PET-OMAD-S (machine-learned potential) predicts that orthorhombic Cu3AsTe4 [Fmm2, orthorhombic] has a volume of 26.1 Å³ per atom.
r2SCAN meta-GGA gives aluminum-site boron (B_Al) in hexagonal Zr5AlSn3 [P63/mcm, hexagonal] (1 in 4) a lattice constant a of 8.657 Å, a lattice constant c of 5.899 Å, a mean distance from the doped site to its 8 nearest neighbours of 2.643 Å and a change in volume per atom of -1.163 %.
HSE06 hybrid DFT gives yttrium-site hafnium (Hf_Y) in CsCl-type YIn (1 in 16) (remark: doubtful: it includes the strain energy of another functional's geometry) a substitution energy of 1.49 eV.
DFT (PBEsol) gives trigonal K2MgCoH6 [P-3m1, trigonal] (remark: without LO-TO splitting) a top optical phonon of 1525 cm⁻¹.
HSE06 hybrid DFT gives monoclinic K2MoCl4Br2 [C2/m, monoclinic] a volume of 30.2 Å³ per atom.
HSEsol gives trigonal Y3PdAg2(11-20) surface [P-3m1, trigonal] (10.0 Å film) a calculated band gap of 0.00 eV.
BLYP gives orthorhombic Y3Sn4 [Cmcm, orthorhombic] (remark: doubtful: it includes the strain energy of another functional's geometry) an energy of formation of -0.51 eV per atom.
PBEsol+D3(BJ) gives hexagonal UPdSn [P63/mmc, hexagonal] a density of states within about 0.2 eV of the Fermi level of 1.400 states/eV per atom, a spin polarisation near the Fermi level of 52.15 % and a largest spin moment on one atom of 2.168 μB. In experiments on UPdSn (GaGeLi type, P63mc), the ordered moment is 2 μB (for U, approximate value).
r2SCAN meta-GGA gives monoclinic CsAg3Se2 [C2/m, monoclinic] a volume of 26.5 Å³ per atom. In the lab, it shows a volume of 26.02 Å³/atom (diffraction).
AM05 gives the (11-20) surface of Sc4InSnC2 [P-6m2] (8.3 Å film) a work function of 2.67 eV.
DFT-LDA gives monoclinic Rb2HOCl(010) surface [P21/m, monoclinic] (4.4 Å film) (remark: doubtful: it includes the strain energy of another functional's geometry) a surface energy of 0.35 J/m².
HISS+SOC predicts that tetragonal Sr2SbBr(110) surface [I41/amd, tetragonal] (9.2 Å film) has a calculated band gap of 1.47 eV.